1. Ag₂GeS₂ in C2/m: HSE06 calculated electronic band gap 0.6 eV
2. SrLa2Co2O6 in C2/m: r²SCAN+U calculated electronic band gap 2.1 eV
3. RbScZr2O6 in P-31m: HSE06 calculated electronic band gap 6.0 eV
4. Tl₃PaF₈ in I4/mcm: PBE0 calculated electronic band gap 5.2 eV
5. Fe₇Al₂Si₄ in P6/mmm: r2SCAN calculated electronic band gap 0.0 eV
6. Cu₂CdGe₅S₁₂ in I-4: HSE06 calculated electronic band gap 2.6 eV
7. NaBa₂Ca₂B₃N₆ in C2/m: r2SCAN calculated electronic band gap 2.8 eV
8. RuAsP in P2₁/c: HSE06 calculated electronic band gap 1.0 eV [experimental value: RuAsP (phase not stated): band gap = 0.8 eV]
9. GaSiAs in Cmc21: r²SCAN+rVV10 calculated electronic band gap 1.0 eV
10. C54-titanium disilicide: HSE06 calculated electronic band gap 0.0 eV [experimental value: band gap = 0 eV (face-centred orthorhombic, a metal, no gap)]
11. NaYb₂HfTa₇C₉ in R3m, non-spin-polarized: r2SCAN calculated electronic band gap 0.0 eV
12. Ba₂Pb₄(OH)₂S₅ in C2: vdW-DF3-opt2 calculated electronic band gap 0.9 eV
13. geikielite (MgTiO3) in R-3: HSE06+D3 calculated electronic band gap 5.4 eV [experimental value: band gap = 3.7 eV (geikielite)]
14. MgCdGeTe4 in I-4: HSE06 calculated electronic band gap 1.5 eV
15. LiMg₁₅Al₂Te₁₈ in P-1: HSE06 calculated electronic band gap 2.4 eV
16. CuSi2P3 in Cc: HSE06 calculated electronic band gap 1.0 eV
17. MoGa₃₁Sn₈Sb₁₆Te₇I in Cm: r²SCAN+rVV10 calculated electronic band gap 0.0 eV
18. BST50 (BaSrTi₂O₆) in P4/mmm: HSE06 calculated electronic band gap 3.3 eV [experimental value: Ba0.5Sr0.5TiO3 (alloy, Pm-3m): optical gap = 3.2 eV (film, spin-coated at 8000 rpm on Si(100), annealed 850 C, reflectance Tauc plot)]
19. aluminum nitride (AlN) in P4₂/mnm: HSE06 calculated electronic band gap 5.2 eV [experimental value: AlN (wurtzite, P63mc): band gap = 6.2 eV (300 K, direct)]
20. CaBeBCN in P4/mbm: r2SCAN calculated electronic band gap 1.4 eV
21. Be₃Nb₂N₄ in P6₃/mmc: HSE06 calculated electronic band gap 1.6 eV
22. Na₂Co₅O₁₀ in C2/m: r²SCAN+U+rVV10 calculated electronic band gap 0.9 eV
23. Ba₃FeNb₃₂O₅₆ in P1: r2SCAN calculated electronic band gap 0.2 eV
24. PtSb₃₂O₄₇ in P1: r²SCANh calculated electronic band gap 2.5 eV
25. vanadium dioxyfluoride (VO₂F) in P2₁2₁2₁: HSE06 calculated electronic band gap 3.2 eV
26. Nb₃Ge₅As in C2: HSE06 calculated electronic band gap 0.0 eV
27. AgScTe₂ in Fd-3m: r2SCAN calculated electronic band gap 0.9 eV
28. Sr₂PbSnTe₄ in R-3m: HSE06 calculated electronic band gap 1.9 eV
29. beryllium silicate (Be₂SiO₄) in I-42d: DD-r²SCANH calculated electronic band gap 10.2 eV [experimental value: Be2SiO4 (R-3): band gap = 8.5 eV (single crystal, 300 K, estimate from VUV reflection and luminescence excitation spectra)]
30. FeHfTe in F-43m: HSE06 calculated electronic band gap 1.8 eV
31. ordered CdTe₀.₅Se₀.₅ in I-42d: HSE06 with spin-orbit coupling calculated electronic band gap 1.2 eV
32. AlRuO₃ in R32: HSE06 calculated electronic band gap 1.5 eV